First-principles data

Crystal; Symmetry; System; Method; Remark; Result; experiment
monoclinic SnSr2O4; P2_1/c, monoclinic; uniaxially strained by +1.6% along [010]; PBE0; -; calculated smallest direct gap 4.775 eV; unstrained SnSr2O4 (Cmce): optical gap 4.6 eV (roughly, at an unstated temperature, by optical absorption)
trigonal ordered Hf0.5Zr1.5PbAs; P3m1, trigonal; -; r2SCAN meta-GGA; -; N(E) within ~0.4 eV of EF 0.659 states/eV per atom; -
trigonal TlSrO6I; P312, trigonal; uniaxially strained by -1% along [1-100]; DD-r2SCANH; -; calculated band gap Eg 4.6 eV; -
orthorhombic MoY2O6; Ccce, orthorhombic; -; PET-OMat-S (machine-learned potential); -; wavenumber of the lowest-lying optical phonon at the Brillouin zone centre (negative if imaginary) -44.87 1/cm; -
Ba5P4; Cmce; -; LAK; -; calculated smallest direct gap 1.521 eV; -
SnP2; Pa-3; -; TM; -; N(E) within ~0.4 eV of EF 0.179 states/eV per atom; -
Ir3Zn2; R-3m; -; r2SCAN meta-GGA; -; N(E) within ~0.2 eV of EF 0.570 states/eV per atom; -
Ba3Cu6SiGe2; C2/m; +2.25% biaxial strain in the (001) plane; r2SCAN meta-GGA; doubtful; E_strained − E_unstrained 12.33 meV per atom; -
rhombohedral NiCoGeSi3; R3m, rhombohedral; -; MACE-MPA-0 (machine-learned potential); -; "Hill-averaged shear modulus GH 54.17 GPa; Hill-averaged Young's modulus 145.9 GPa; C11 245.8 GPa; C12 122.1 GPa; C13 113.4 GPa; C33 235.3 GPa"; -
Pt3Ni4Cu; I4/mmm; at 15 GPa; HSE06 hybrid DFT; doubtful; net spin moment 0.5 μB per atom; -
tetragonal Ir2NbTiY; I-4m2, tetragonal; -; r2SCAN meta-GGA; -; N(E) within ~0.2 eV of EF 0.649 states/eV per atom; -
rhombohedral Bi2CaLi2Na2; R-3m, rhombohedral; -; PET-MAD-S 1.6 (machine-learned potential); -; K0 25 GPa; -
orthorhombic TlHg2LiTe4; Ama2, orthorhombic; -; GGA-PBEsol; -; total energy with respect to the I-42m-ordered phase 0.335 meV per atom; -
rhombohedral GeTeF6; R-3, rhombohedral; external pressure of 15 GPa; CHGNet 0.3.0 (machine-learned potential); -; average volume per atom 12 Å3/atom; -
orthorhombic Pb3Ta3C4Ge2; Pmm2, orthorhombic; -; GGA-PBEsol; -; formation energy 1.0 eV per atom; -
orthorhombic MgGeS3; Pnma, orthorhombic; -; GW (G₀W₀@r2SCAN); -; calculated band gap Eg 1.1 eV; -
monoclinic Ba2Pt2Au2BiAsSn2; Pm, monoclinic; -; r2SCAN meta-GGA; -; average volume per atom 25 Å3/atom; -
trigonal GaSrSiH; P3m1, trigonal; -; r2SCAN meta-GGA; doubtful: two programs disagree under PBEsol; hole eff. mass (directional harmonic avg.) 1.064 m0; -
chalcopyrite InAgS2; -; +2.25% isotropic strain within the (001) plane; r2SCAN meta-GGA; -; average volume per atom 25 Å3/atom; unstrained InAgS2 (I-42d): volume 24.16 Å³/atom (diffraction)
tetragonal BiBaCs; P4/nmm, tetragonal; external pressure of 3 GPa; DFT-LDA; -; calculated smallest direct gap 0.669 eV; -
Pt2Si3; P63/mmc; -; GGA-PBEsol; -; average volume per atom 16 Å3/atom; -
cubic SmNaRb2Cl6; Fm-3m, cubic; -; SCAN+rVV10; -; net spin moment 0.5 μB per atom; -
YLuH2O2S2; Pm; +2.4% biaxial strain in the (001) plane, other dimensions held; HSE06 hybrid DFT; -; calculated band gap Eg 3.8 eV; -
tetragonal ordered BeSe0.5S0.5; P-4m2, tetragonal; -; SCAN+rVV10; -; average volume per atom 16 Å3/atom; -